Computed values

chalcopyrite AgInSe2 in I-42d
functional: r²SCAN
remark: without LO-TO splitting
highest phonon wavenumber at q = 0 (without LO–TO splitting): 207 cm⁻¹
experimental value: highest zone-centre phonon 219 cm⁻¹ (single crystal, polarised far-infrared reflectivity at room temperature)

Pt2Ta in Immm
functional: r²SCAN
remark: without LO-TO splitting
highest phonon wavenumber at q = 0 (without LO–TO splitting): 171 cm⁻¹

Ca2SrO3 in P-3m1
functional: PET-OMat-S (machine-learned potential)
remark: without LO-TO splitting
highest phonon wavenumber at q = 0 (without LO–TO splitting): 475 cm⁻¹

Ir2VTaO8 in Immm, under biaxial strain of -0.5% in the (001) plane
functional: PBEsol
remark: without LO-TO splitting
highest phonon wavenumber at q = 0 (without LO–TO splitting): 815 cm⁻¹

CrMnAl in I4mm
functional: r²SCAN
remark: without LO-TO splitting
highest phonon wavenumber at q = 0 (without LO–TO splitting): 433 cm⁻¹

GaAl6P6As in R3m
functional: HSE06
remark: without LO-TO splitting
highest phonon wavenumber at q = 0 (without LO–TO splitting): 492 cm⁻¹

Hg4SSeTe2 in I-42m, +2.4% uniaxial strain along [110], other dimensions held
functional: r²SCAN
remark: without LO-TO splitting
highest phonon wavenumber at q = 0 (without LO–TO splitting): 218 cm⁻¹

B4P2AsSb in Pmm2
functional: PBEsol
remark: without LO-TO splitting
highest phonon wavenumber at q = 0 (without LO–TO splitting): 733 cm⁻¹

PtV5 in Cmmm
functional: PBEsol
remark: without LO-TO splitting
highest phonon wavenumber at q = 0 (without LO–TO splitting): 296 cm⁻¹

Zn3Rh2PtZr3 in P-62m
functional: r²SCAN
remark: without LO-TO splitting
highest phonon wavenumber at q = 0 (without LO–TO splitting): 215 cm⁻¹

Al3In4Sb3As4 in R3m
functional: PBEsol
remark: without LO-TO splitting
highest phonon wavenumber at q = 0 (without LO–TO splitting): 346 cm⁻¹

Sn4Au2Pd in R-3m
functional: PBEsol
remark: without LO-TO splitting
highest phonon wavenumber at q = 0 (without LO–TO splitting): 181 cm⁻¹

ZrSc4Ag in P4/mmm
functional: MACE-MPA-0 (machine-learned potential)
remark: without LO-TO splitting
highest phonon wavenumber at q = 0 (without LO–TO splitting): 166 cm⁻¹

FeB2 in R-3m
functional: r²SCAN
remark: without LO-TO splitting
highest phonon wavenumber at q = 0 (without LO–TO splitting): 915 cm⁻¹

Sn3CuBa in I4mm
functional: BEEF-vdW
remark: without LO-TO splitting
highest phonon wavenumber at q = 0 (without LO–TO splitting): 158 cm⁻¹

Sn2InAu2Sb in P-4m2
functional: PET-OMAD-S (machine-learned potential)
remark: without LO-TO splitting
highest phonon wavenumber at q = 0 (without LO–TO splitting): 137 cm⁻¹

TiHfO4 in I41md, uniaxially strained by +1.2% along [001]
functional: PBEsol
remark: without LO-TO splitting
highest phonon wavenumber at q = 0 (without LO–TO splitting): 796 cm⁻¹

Rh7Sn in Fm-3m
functional: PBEsol
remark: without LO-TO splitting
highest phonon wavenumber at q = 0 (without LO–TO splitting): 258 cm⁻¹

Ni2CuIn in P4/mmm
functional: PBEsol
remark: without LO-TO splitting
highest phonon wavenumber at q = 0 (without LO–TO splitting): 250 cm⁻¹

CrS2 in Pa-3
functional: r²SCAN
remark: without LO-TO splitting
highest phonon wavenumber at q = 0 (without LO–TO splitting): 336 cm⁻¹

chalcostibite CuSbS2, -2.4% strain along [010], no Poisson relaxation
functional: HSE06
remark: without LO-TO splitting
highest phonon wavenumber at q = 0 (without LO–TO splitting): 359 cm⁻¹
experimental value: CuSbS2 (orthorhombic chalcostibite, Pnma): highest zone-centre phonon 332 cm⁻¹ (film, Raman spectroscopy)

RuMn4Ta in F-43m
functional: HSE06
remark: without LO-TO splitting
highest phonon wavenumber at q = 0 (without LO–TO splitting): 380 cm⁻¹

9R-RuBaO3 in R-3m, uniaxially strained by -1.2% along [11-20]
functional: PET-OMat-S (machine-learned potential)
remark: without LO-TO splitting
highest phonon wavenumber at q = 0 (without LO–TO splitting): 590 cm⁻¹
experimental value: unstrained RuBaO3 (9-layer polytype, R-3m): highest zone-centre phonon 625 cm⁻¹ (single crystal, 300 K, Raman scattering)

InScY2N4 in Cmmm
functional: PET-MAD-S 1.6 (machine-learned potential)
remark: without LO-TO splitting
highest phonon wavenumber at q = 0 (without LO–TO splitting): 616 cm⁻¹